Computed values

Within r²SCAN, Pd3 S2 (R32, No. 155) is found to have an a of 6.173 Å, a unit-cell edge length c of 7.808 Å, a theoretical density of 7.413 g/cc and a mean nearest-neighbor separation of 2.435 Å. Within PBEsol, Cs2 F6 Mn1 V1 (Fm-3m, No. 225) (on the lattice of Rb2VMnF6) is found to have a lowest zone-centre optic mode frequency (negative when imaginary) of 84.00 cm-1. Within PBEsol, Ag3 Al5 (Amm2, No. 38) is found to have an atomic volume of 16.3 Å³/atom. Within HSE12s+SOC, Cu2 P2 Zr1 (P-3m1, No. 164) is found to have an atomic volume of 15.6 Å³/atom. Within PBEsol, GaSiO3 (P-31m) is found to have an atomic volume of 11.6 Å³/atom. Sc3Te2Se (P-3m1) was studied in PET-OMat-S (machine-learned potential), where its atomic volume equals 23.9 Å³/atom. Within PET-OMAD-S (machine-learned potential), Ca1 Ir1 Ru1 Sn2 (I-4m2, No. 119) is found to have a formation energy per atom of -0.28 eV per atom. Within r²SCAN, ordered PbS0.2Te0.8 (R3m, No. 160) (remark: without LO-TO splitting) is found to have a highest Γ-point phonon frequency of 209 cm-1. Au1 O6 Sr2 Y1 (Fm-3m, No. 225) was studied in PBEsol, where its atomic volume equals 13.9 Å³/atom. Pd2 Sc1 Zn3 (P4mm, No. 99) was studied in MACE-MPA-0 (machine-learned potential), where its atomic volume equals 15.8 Å³/atom. Within SevenNet-0 (machine-learned potential), Be1 Cd2 Mg1 S4 (Pm, No. 6) is found to have an isotropic shear modulus μ (Hill approximation) of 20.05 GPa, a Hill Young's modulus EH of 53.84 GPa, a ν (Hill average) of 0.343, an aggregate compressional wave velocity VP of 4.812 km/s, a transverse acoustic velocity vT in polycrystalline form of 2.355 km/s and a Debye temperature from elastic wave velocities of 280.3 K. ordered CaAuAs0.5P0.5 (Cm, No. 8) was studied in r²SCAN+SOC, where its atomic volume equals 21.7 Å³/atom. Within PBEsol, baddeleyite-type TiO2 (P21/c) (+1.5% biaxial strain in the (001) plane) is found to have a longest center-to-vertex distance in the O coordination polyhedron of 2.239 Å and a lattice strain perpendicular to the (001) planes of -1.038 %. Within r²SCAN+D3(BJ), Nb4S3Se5 (P3m1) (+1.2% uniaxial strain along [1-100]) is found to have an atomic volume of 21.4 Å³/atom. Within r²SCAN+D3(BJ), WSTe (R3m) (-0.5% biaxial strain in the (0001) plane) is found to have a computed minimum direct band gap of 1.695 eV. Within evGW0@r²SCAN, Al1 B1 N2 (R3m, No. 160) (+2.25% shear strain between [1-100] and [0001]) is found to have a computed minimum direct band gap of 5.461 eV. Within PBEsol, Ag1 C2 Cs1 (P4/mmm, No. 123) (remark: doubtful) is found to have a hole effective mass mh* harmonically averaged over directions of 0.825 m₀. Within PET-MAD-S 1.6 (machine-learned potential), In1 S4 Tl7 (P3m1, No. 156) is found to have a K0 of 19 GPa. Within HSE06, Ag1 Au6 (P4/mmm, No. 123) is found to have a density of states within about 0.2 eV of the Fermi energy of 0.198 states/eV per atom. Al1 Ga2 P1 Sb2 (I-4m2, No. 119) was studied in SevenNet-l3i5 (machine-learned potential), where its K0 equals 58 GPa. CaLaPtCu (P3m1) was studied in PET-OMat-S (machine-learned potential), where its atomic volume equals 25.6 Å³/atom. C1 Fe1 Y2 Zn1 (P4/mmm, No. 123) (+3.6% uniaxial strain along [110]) was studied in PET-OMat-S (machine-learned potential) (remark: without LO-TO splitting), where its highest Γ-point phonon frequency equals 726 cm-1. CoTe2 (cobalt ditelluride) (P-3m1, No. 164) was studied in r²SCAN, where its atomic volume equals 23.1 Å³/atom. When CoTe2 (Pnnm) is measured, the volume is 21.60 Å³/atom (diffraction). Within HISS, ordered SnCd2Se0.5Te2.5 (P3m1, No. 156) (on the lattice of Sn2Ge4SeTe5) (remark: doubtful) is found to have a density of states within about 0.4 eV of the Fermi energy of 0.114 states/eV per atom.